Compound & Symmetry & System & experiment & Theory & Remark & Average volume per atom [Å³/atom] \\
\hline
Cd3Ge3S2Se2Te2 & Cm & - & - & r²SCAN & - & 23.9 \\
Ni6Pt2Fe2CuMn & I4mm & - & - & MACE-MPA-0 (machine-learned potential) & - & 12.4 \\
NiPt2Co & P2/m & - & - & LDA & - & 12.8 \\
MgScTiCSn & Pmmm & - & - & r²SCAN & - & 16.8 \\
Pd2Si3 & P63/mmc & - & - & HSEsol & - & 15.3 \\
PtSnTe4 & P2/m & - & - & PET-OMAD-S (machine-learned potential) & - & 27.3 \\
In7Au4Sb & P-43m & - & - & GGA-PBEsol & - & 23.7 \\
SnSrP2O8 & C2/m & - & SnSrP2O8 (C2/c): volume 13.23 Å³/atom (293 K, diffraction) & mBEEF & - & 13.6 \\
Sc2ZnGeN4 & I-4 & - & - & AM05 & - & 12.9 \\
CuAgRhTa & F-43m & - & - & HISS & - & 15.0 \\
PdAg5 & P2/m & - & - & GGA-PBEsol & - & 16.2 \\
InAl2Ag3Zr6 & Cmmm & - & - & PET-MAD-S 1.6 (machine-learned potential) & - & 19.9 \\
Al3Ni2Co & P4/mmm & - & - & MS-PBEl & - & 11.7 \\
ordered InGa2As0.5P1.5Bi & C2 & - & - & PET-OMAD-S (machine-learned potential) & - & 25.6 \\
CdI2-type vanadium ditelluride & - & -3% equibiaxial strain in (0001) & unstrained VTe2 (C2/m): volume 24.47 Å³/atom (diffraction) & LDA & doubtful & 23.6 \\
GaInTe3 & Cmc21 & - & - & r²SCAN+D3(BJ) & - & 32.2 \\
RhAsS & P213 & - & - & PET-OMAD-S (machine-learned potential) & - & 15.9 \\
Ac2SeSBr2 & P-4m2 & +1% equibiaxial strain in (001) & - & PET-OMat-S (machine-learned potential) & - & 34.0 \\
cubic MnZrF6 & Fm-3m & +1% biaxial strain in the (001) plane & - & r²SCAN & - & 17.7 \\
BaGeSi & P-6m2 & - & - & PET-OMat-S (machine-learned potential) & - & 27.3 \\
Ga3Rh2CuSc3 & P-62m & - & - & GGA-PBEsol & - & 16.1 \\
VCo3 & Pm-3m & - & VCo3 (P6/mmm): volume 11.21 Å³/atom (diffraction) & HSEsol & - & 10.1 \\
Al3PtY3Si2 & P-62m & - & - & GGA-PBEsol & - & 18.9 \\
Ba2SSe & R-3m & -0.8% uniaxial strain along [0001] & - & r²SCAN & - & 34.7 \\
nickel monoaluminide & Pmmn & - & NiAl (Pm-3m): volume 11.96 Å³/atom (diffraction) & LDA & - & 11.8 \\
InGaY4P6 & Cm & - & - & GGA-PBEsol & - & 25.4 \\
L10 AuCu & P4/mmm & -2.4% uniaxial strain along [001] & unstrained AuCu (P4/mmm): volume 14.39 Å³/atom (diffraction) & optB88-vdW & - & 15.1 \\
α-arsenic tritelluride & - & - & volume 28.35 Å³/atom (300 K, diffraction) & PET-MAD-S 1.6+D3(BJ) (machine-learned potential) & - & 29.3 \\
ordered Sr0.5Ca0.5S & P4/mmm & +1.5% equibiaxial strain in (001) & - & GGA-PBEsol & - & 25.2 \\
PtMo3NbTa3 & Pmmm & - & - & MACE-MPA-0 (machine-learned potential) & - & 16.9 \\
Al2ZnPdSr & I4mm & - & - & optB88-vdW & - & 20.6 \\
KLi2Sb & Fm-3m & - & - & AM05 & - & 23.0 \\